Calculated properties

DFT (r2SCAN) predicts that tetragonal Ag2BeGeO4 [I-4, no. 82] has a single-crystal elastic constant C11 of 191 GPa, a single-crystal elastic constant C12 of 113 GPa, a single-crystal elastic constant C13 of 110 GPa, a single-crystal elastic constant C33 of 140 GPa, a single-crystal elastic constant C44 of 29.5 GPa and a single-crystal elastic constant C66 of 44.6 GPa.
r²SCAN+rVV10 gives orthorhombic Cd2(C4O4)(OH)2 [Pbca, no. 61] an atomic volume of 11.2 Å^3/atom. When it is measured, the volume is 11.34 Å³/atom (291 K, diffraction).
DFT (r2SCAN) predicts that orthorhombic Cu5Ga3 [Cmmm, no. 65] has a calculated electronic band gap of 0.00 eV.
DFT (r2SCAN) predicts that cubic AlCoMgRh [F-43m, no. 216] has a Co 3d orbital occupancy per atom of 8.0, a centre of gravity of the occupied Co 3d states with respect to the Fermi energy of -1.71 eV, a Rh 4d orbital occupancy per atom of 8.7, a centre of gravity of the occupied Rh 4d states with respect to the Fermi energy of -2.65 eV, an Al 3p orbital occupancy per atom of 2.6 and a centre of gravity of the occupied Al 3p states with respect to the Fermi energy of -3.35 eV.
r²SCAN+rVV10 predicts that monoclinic Cl4INaPb2 [C2/m, no. 12] has a calculated electronic band gap of 3.06 eV.
r²SCAN shifted to the HSE06 gap gives triclinic Ag2AlF8Pb [P-1, no. 2] a n(0) of 2.33, a high-frequency relative permittivity of 5.43, a n at 589 nm of 1.55, an optical anisotropy Δn in the long-wavelength limit of 1.513, a Δn at 589 nm of 0.599 and a direct absorption onset at α = 1 μm⁻¹ of 0.80 eV.
DFT (r2SCAN) gives orthorhombic Co2N [Cmmm, no. 65] an Im ε_inter at ħω = 3 eV of 15 and an Im ε_inter at ħω = 5 eV of 7.8.
DFT (r2SCAN) predicts that the 99Ru Mössbauer spectrum of tetragonal Be2Ru2Sc [P4/mbm, no. 127] has a ruthenium isomer shift referenced to metallic ruthenium of -0.29 mm/s, a signed quadrupole coupling constant (QCC) of Ru of -0.63 mm/s, a principal EFG component V_zz at the Ru site of -8.08 ×10²¹ V/m² and a η_Q(Ru) of 0.55.
hybrid DFT (HSE06) gives orthorhombic Cs5O4Pm [Pmmn, no. 59] (remark: 4f levels left out) a calculated electronic band gap of 2.89 eV.
r²SCAN+rVV10 predicts that Tl2Cr2TaSe6 [C2/m] has an abs(m_spin) on Cr (SOC) of 3.05 μ_B, an abs(m_spin) on Ta (SOC) of 0.45 μ_B and a net spin moment with SOC of 6.96 μB per formula unit.
DFT (r2SCAN) gives triclinic Ag4CaF7 [P-1, no. 2] an Ag 4d orbital occupancy per atom of 9.8, a centre of gravity of the occupied Ag 4d states with respect to the Fermi energy of -1.90 eV, a F 2p orbital occupancy per atom of 5.7 and a centre of gravity of the occupied F 2p states with respect to the Fermi energy of -3.81 eV.
DFT (r2SCAN) gives monoclinic Al3Ca2GaIr2 [Cm, no. 8] (remark: metallic, and in good metals electrons carry most of the heat) a K/μ of 1.53, a P-wave velocity V_P of 4.29 km s⁻¹, a transverse wave speed c_T of 2.53 km s⁻¹, a mean sound velocity v_m of 2.81 km s⁻¹, a characteristic Debye temperature Θ of 308 K and a lower limit of lattice thermal conductivity of 0.71 W/mK.
r²SCAN+rVV10 gives rhombohedral AlS [R-3m, no. 166] a conduction-band density-of-states effective mass of 1.1 m_e, a N_c at 300 K of 2.7e+19 cm^-3, an energy of the next conduction band above the lowest one of 1.33 eV, a hole effective mass m_h* of 0.74 m_e, a hole density-of-states effective mass of 3.0 m_e and a N_V (300 K) of 1.3e+20 cm^-3.
DFT (r2SCAN) gives tetragonal Ag3BiPd4 [I4/mmm, no. 139] a bare Drude plasma energy of 5.09 eV, a smallest principal value of unscreened ħω_p of 4.27 eV, a plasmonic quality factor −ε_1/ε_2 at 633 nm of 0.38, a total solar absorptance of an opaque surface of 36 %, a T_lum (film thickness 10 nm) of 28 % and a hyperbolic bandwidth of 0.00 eV.
DFT (r2SCAN) predicts that triclinic AsLiO6Pu [P-1, no. 2] has a K/μ of 2.38, a P-wave velocity V_P of 3.92 km s⁻¹, a transverse wave speed c_T of 2.04 km s⁻¹, a mean sound velocity v_m of 2.28 km s⁻¹, a characteristic Debye temperature Θ of 280 K and a lower limit of lattice thermal conductivity of 0.76 W/mK.
DFT (r2SCAN) gives ScMgZn4 [F-43m] (remark: metallic, and in good metals electrons carry most of the heat) a K/μ of 1.75, a P-wave velocity V_P of 5.11 km s⁻¹, a transverse wave speed c_T of 2.91 km s⁻¹, a mean sound velocity v_m of 3.23 km s⁻¹, a characteristic Debye temperature Θ of 379 K and a lower limit of lattice thermal conductivity of 0.94 W/mK.
DFT (r2SCAN) predicts that orthorhombic AcH(CN2) [Cmcm, no. 63] has a ΔE_f of -0.88 eV/atom.
r²SCAN+rVV10 predicts that cubic InOSr3 [Pm-3m, no. 221] has a single-crystal elastic constant C11 of 73.5 GPa, a single-crystal elastic constant C12 of 29.7 GPa and a single-crystal elastic constant C44 of 37.3 GPa.
r²SCAN+rVV10 gives monoclinic Cl6HgLi4 [Cm, no. 8] a Hg 5d orbital occupancy per atom of 10, an occupied Hg 5d band center relative to the valence band maximum of -5.44 eV, a Cl 3p orbital occupancy per atom of 5.7 and an occupied Cl 3p band center relative to the valence band maximum of -1.87 eV.
DFT (r2SCAN) predicts that AgAuF3 [P21/c] has an atomic volume of 14.8 Å^3/atom.
r²SCAN shifted to the HSE06 gap gives rhombohedral NpO6Pb2Sr [R3, no. 146] a direct absorption onset at α = 1 μm⁻¹ of 3.87 eV, a calculated absorption onset relative to the band gap of 0.44 eV, a direct absorption onset at α = 10 μm⁻¹ of 4.05 eV, a direct contribution to the absorption coefficient at 589 nm of 0.00 per μm and a theoretical maximum power conversion efficiency of a 0.5 μm thick solar cell from direct absorption of 0.6 %.
r²SCAN+rVV10 predicts that tetragonal Cl2F2K2Pb [I4/mmm, no. 139] has a calculated lowest direct bandgap of 3.71 eV and a calculated band gap including spin-orbit coupling of 2.81 eV.
DFT (r2SCAN) gives Co2Si-type Pd2Sn a Pd 4d PDOS at E_F (states/eV/Pd atom) of 0.25, a Sn 5s PDOS at E_F (states/eV/Sn atom) of 0.062 and a Sn 5p PDOS at E_F (states/eV/Sn atom) of 0.41.
DFT (r2SCAN) gives rhombohedral Ir2Sc4Zn [R-3m, no. 166] an Im ε_inter at ħω = 0.5 eV of 39, an Im ε_inter at ħω = 0.75 eV of 29, an Im ε_inter at ħω = 1 eV of 21, an Im ε_inter at ħω = 1.25 eV of 20, an Im ε_inter at ħω = 1.5 eV of 17 and an Im ε_inter at ħω = 2 eV of 15.